Calculated properties

formula	space group	case	functional	remark	highest-frequency Γ mode without LO–TO splitting [1/cm]	experiment
solid hydrogen peroxide (HO)	-	-	vdW-DF-cx	without LO-TO splitting	2806	-
InGa4P3As2	No. 44	-	PET-OMAD-S (machine-learned potential)	without LO-TO splitting	360	-
HfZr2TiO8	Pm	+1% biaxial strain in the (001) plane	r2SCAN meta-GGA	without LO-TO splitting	966	-
CsScS2	R-3m	-	DFT (PBEsol)	without LO-TO splitting	318	-
Sr2Ru4Si3Ge	No. 38	-	DFT (PBEsol)	without LO-TO splitting	410	-
MgBe4S2Se3	No. 160	-	PET-OMAD-S+D3(BJ) (machine-learned potential)	without LO-TO splitting	626	-
VPdAl2	No. 123	-	PET-MAD-S 1.6 (machine-learned potential)	without LO-TO splitting	369	-
LaPd2Sb	No. 166	-	HSE06 hybrid DFT	without LO-TO splitting	165	-
Ti2MoPd	P4/mmm	-	EAM (force field)	without LO-TO splitting	243	-
Y4As3Sb	No. 65	-	DFT (PBEsol)	without LO-TO splitting	206	-
HfPdGeSi	No. 31	-	PET-MAD-S 1.6 (machine-learned potential)	without LO-TO splitting	347	-
TaFeIrAl	F-43m	-	PET-OMat-S (machine-learned potential)	without LO-TO splitting	294	-
Ag3Co	No. 139	-	EAM (force field)	not the ground state; without LO-TO splitting	200	-
BeZn2Te3	Imm2	-	r2SCAN meta-GGA	without LO-TO splitting	440	-
B4Al3Sb4As3	No. 160	-	MACE-MPA-0 (machine-learned potential)	without LO-TO splitting	483	-
Li2Ba2BiAs	No. 187	-	PET-OMat-S+D3(BJ) (machine-learned potential)	without LO-TO splitting	369	-
Freon 12 (CCl2F2)	No. 43	at 1.5 GPa	r2SCAN+D3(BJ)	without LO-TO splitting	1123	-
Mg3PCl3	Pm-3m	-	BEEF-vdW	without LO-TO splitting	313	-
MnAlF5	Immm	-	r2SCAN meta-GGA	without LO-TO splitting	677	-
CaZn3SeTe3	No. 160	biaxial ε∥ = -1.6%, (0001) plane	r2SCAN meta-GGA	without LO-TO splitting	241	-
CrB-type niobium monoboride	-	biaxial ε∥ = +4.5%, (010) plane	DFT (PBEsol)	without LO-TO splitting	534	-
wurtzite zinc monoxide	No. 186	+3% shear, axes [1-100] and [11-20]	BLYP	without LO-TO splitting	515	ZnO (P63mc): highest zone-centre phonon = 552 cm⁻¹ (the silent B1 mode, at 10 K, by inelastic neutron scattering, on a single crystal)
Heusler FeCo2Sn	Fm-3m	-	r2SCAN meta-GGA	without LO-TO splitting	233	-
W4Cr	No. 87	-	SevenNet-l3i5 (machine-learned potential)	without LO-TO splitting	230	-
Ta2CO	No. 123	-	rev-vdW-DF2	without LO-TO splitting	524	-
NbNi2Sn	No. 225	-	HSE06 hybrid DFT	without LO-TO splitting	190	-
CaAgAs	No. 139	-	HSE06 hybrid DFT	without LO-TO splitting	185	-
platinous sulfide (PtS)	No. 131	-	BEEF-vdW	without LO-TO splitting	439	-
Au3Ag2	No. 12	-	MACE-MPA-0 (machine-learned potential)	without LO-TO splitting	134	-
LaSi2NbO8	No. 119	-	r2SCAN meta-GGA	without LO-TO splitting	1051	-
CdSn4Te5	I4/mmm	-	r2SCAN meta-GGA	without LO-TO splitting	123	-
InGaAl3P5	No. 44	-	r2SCAN+D3(BJ)-ATM	without LO-TO splitting	475	-